r2SCAN gives Ra1 S1 Sr1 Te1 (R3m) (+3% [0001] uniaxial strain) a volume of 37.3 Å³/atom. r2SCAN gives Ag2 B2 Se1 Te3 (C2) a volume of 22.9 Å³/atom. HSE06 gives orthorhombic BaSi2 ((010)-plane biaxial strain: -0.8%) a calculated smallest direct gap of 1.424 eV. Experimentally, BaSi2 (Pnma) has a smallest direct gap of 1.39 eV (film, 500 nm, 295 K, direct absorption edge from photocurrent spectrum). r2SCAN gives Al1 Pd1 Ti1 (P63/mmc) (+2% biaxial strain parallel to (0001), zero out-of-plane strain) a mean distance to the nearest neighbour of 2.634 Å, a shortest distance from Pd to its first shell of neighbours of 2.623 Å and a longest distance from Pd to its first shell of neighbours of 2.940 Å. PET-MAD-S 1.6 (machine-learned potential) predicts that Zn3GeN (Pm-3m) has a formation energy of 0.35 eV/atom. PET-OMAD-S (machine-learned potential) gives Ag2 Ge1 Mg1 S2 Se2 (Fmm2) a bulk modulus of 57 GPa. r2SCAN+D3(BJ) predicts that Au1 La1 Se2 (C2/m) ((001)-plane biaxial strain: -3%) (remark: doubtful) has a static dielectric constant of 14.7. WC predicts that Bi1 Sb1 Ti2 Zr2 (I4mm) has a density of states within about 0.2 eV of the Fermi level of 0.686 states/eV per atom. optB88-vdW gives Ge1 Si3 Ti2 (C2) a calculated band gap of 0.00 eV. PBEsol gives B1 C1 K1 (P-6m2) a volume of 11.3 Å³/atom. r2SCAN+D3(BJ) predicts that Al1 B1 In4 Ir4 (C2/m) has a formation energy of -0.40 eV/atom. DSH predicts that Cd1 F6 Rb1 Y1 (P312) has a calculated smallest direct gap of 11.51 eV. PBEsol predicts that Ag1 Cd1 Pt1 Zn1 (P4mm) (cell parameters taken from PtAuAgZn) (remark: doubtful) has a mean Fermi velocity of 8.345 10⁵ m/s. PET-MAD-S 1.6 (machine-learned potential) gives Ba1 Cd1 Sr3 Zn1 (Amm2) a shear modulus (Hill average) of 10.88 GPa, a Young's modulus (Hill average) of 26.83 GPa, a highest zone-centre vibration of the computed cell of 111.8 cm⁻¹, an energy of mixing from Ba4ZnCd and Sr4ZnCd in the Cmmm structure of 5.276 meV/atom, a Poisson's ratio (Hill average) of 0.233 and a longitudinal speed of sound in a polycrystal of 2.816 km/s. WC predicts that B4 Ca2 Co4 N1 O1 (Cmmm) (remark: doubtful: it includes the strain energy of another functional's geometry) has a formation energy of -0.86 eV/atom. MS1 predicts that Sr2RuAlO6 (Fm-3m) (remark: not the ground state) has a volume of 11.6 Å³/atom.